DFT results

Q: What does r2SCAN+rVV10 give for CuIn2Te3I (Cm)?
A: The magnetic moment is 0.00 μB/atom.

Task: estimate the r2SCAN+rVV10 result for Ca2SbBr (R-3m).
Answer: shear modulus 17 GPa and Young's modulus 42 GPa

Q: What does r2SCAN+rVV10 give for TiCs2Cl6 (Fm-3m)?
A: The shear modulus is 8 GPa and the Young's modulus is 21 GPa.

Q: What does r²SCAN give for Heusler MnCo2Si (Fm-3m)?
A: The volume is 10.9 Å³/atom.
Experimentally, it has a volume of 11.09 Å³/atom (diffraction).

Q: What does r2SCAN+rVV10 give for K2PtCl6-type ZrRb2Cl6?
A: The magnetic moment is 0.00 μB/atom.

Task: estimate the r²SCAN result for Mg2PN3 (Cmc21).
Answer: electronic permittivity 3.97, lowest optical vibration at Γ 241 cm⁻¹ and highest vibration at Γ, with the longitudinal shift 1123 cm⁻¹

Q: What does r²SCAN give for MnLaSi2 (Cmcm)?
A: The bulk modulus is 85 GPa.

Task: estimate the r²SCAN result for LuTlTe2 (R-3m).
Answer: electronic permittivity by r2SCAN 9.05